ordered Ga0.5Al0.5As [P3m1], P = 4 GPa by GGA-PBEsol → cell volume per atom 21.9 Å³ per atom
ordered Hg0.5Mg0.5S [P3m1] by GGA-PBEsol → cell volume per atom 24.0 Å³ per atom
famatinite Cu3SbS4, P = 8 GPa by GGA-PBEsol → cell volume per atom 17.5 Å³ per atom [measured: Cu3SbS4 (I-42m) at ambient pressure: volume 19.55 Å³/atom (diffraction)]
cubic Ag2O by GGA-PBEsol → cell volume per atom 17.3 Å³ per atom [measured: volume 17.50 Å³/atom (diffraction)]
2H-CuInO2 by DFT-LDA → cell volume per atom 13.2 Å³ per atom [measured: CuInO2 (R-3m): volume 13.60 Å³/atom (diffraction)]
Al3P2Sb [P3m1] by GGA-PBE → cell volume per atom 23.9 Å³ per atom
Pd, (001) biaxial strain, ε = -2% by GFN1-xTB (tight binding) → cell volume per atom 15.8 Å³ per atom [measured: unstrained Pd (Fm-3m): volume 14.75 Å³/atom (diffraction)]
half-Heusler MgPtSb [F-43m] by DFT-LDA → cell volume per atom 20.2 Å³ per atom
CsCl-type RbI by GGA-PBE → cell volume per atom 45.2 Å³ per atom [measured: RbI (Fm-3m): volume 49.21 Å³/atom (diffraction)]
wurtzite ZnO [P63mc], at 12 GPa by GGA-PBEsol → cell volume per atom 11.0 Å³ per atom [measured: ZnO (P63mc) at ambient pressure: volume 11.80 Å³/atom (diffraction)]
yttrium lead sulfide YPbS2 [P4/mmm] by DFT-LDA → cell volume per atom 22.5 Å³ per atom
L12 LaSn3 by GGA-PBEsol → cell volume per atom 26.5 Å³ per atom [measured: volume 27.17 Å³/atom (diffraction)]